Simulation summary

According to GGA-PBEsol, tetragonal LaC2 (I4/mmm) has a lattice parameter a of 3.889 Å and a unit cell dimension c of 6.530 Å. When it is measured, a = 3.932, c = 6.574 Å (tetragonal CaC2-type, powder XRD).